DFT results

When the magnesium nickel fluoride MgNiF₆ (space group R3̄, no. 148) is calculated with DFT (r2SCAN), the reaction energy for F₂ evolution is 1.42 eV per molecule and the first-step weight loss due to F₂ release is 9.6 %. When KI (space group I41/amd) is calculated with DFT-PBE, the ΔH_f is -1.4 eV atom⁻¹. When KI (Fm-3m) is measured, the formation enthalpy is -78.88 kcal/mol, or -1.71 eV/atom (298 K). When Zr3IrC (space group Cmcm) is calculated with DFT (r2SCAN), the volume per atom is 17 Å^3/atom. When Cs₂OsBrClF₄ (space group Fmm2, no. 42) is calculated with r2SCAN+rVV10, the theoretical density is 5.22 g/cm³, the energy relative to competing phases is 20 meV per atom and the atomisation energy per atom is 3.98 eV atom⁻¹. When Hg₃Te₂Br₂ (space group I2₁3, no. 199) is calculated with hybrid DFT (HSE06), the calculated E_gap is 2.6 eV. Measurements on Hg3Te2Br2 (I213) find a band gap of 2.5 eV. When Ti3Mo (space group Immm) is calculated with DFT (r2SCAN), the shear modulus G is 53 GPa and the tensile modulus is 141 GPa. When CaRh₂SiB (space group Cmcm, no. 63) is calculated with DFT (r2SCAN), the ΔH_f is -0.7 eV atom⁻¹. When the manganese platinum silver boride Mn₂PtAg₅B₂ (space group Pmmn, no. 59) is calculated with DFT (r2SCAN), the ΔH_f is -0.2 eV atom⁻¹. We ran DFT (r2SCAN) on SrIrGe3 (space group I4mm) and found that its net magnetization is 0.0 μ_B/atom. We ran DFT (r2SCAN) on the calcium titanium vanadium oxide CaTiVO₅ (space group Pmn2₁, no. 31) and found that its theoretical density is 3.60 g/cm³, its energy relative to competing phases is 3 meV per atom and its atomisation energy per atom is 6.36 eV atom⁻¹. We ran DFT-PBE on Mo5Ni4As4 (space group I4/m) (no spin) and found that its ΔH_f is -0.2 eV atom⁻¹. When the strontium vanadium fluoride SrVF₆ (space group Fm3̄m, no. 225) (element: K) is calculated with r2SCAN+U, the V_avg for K intercalation is 3.55 V.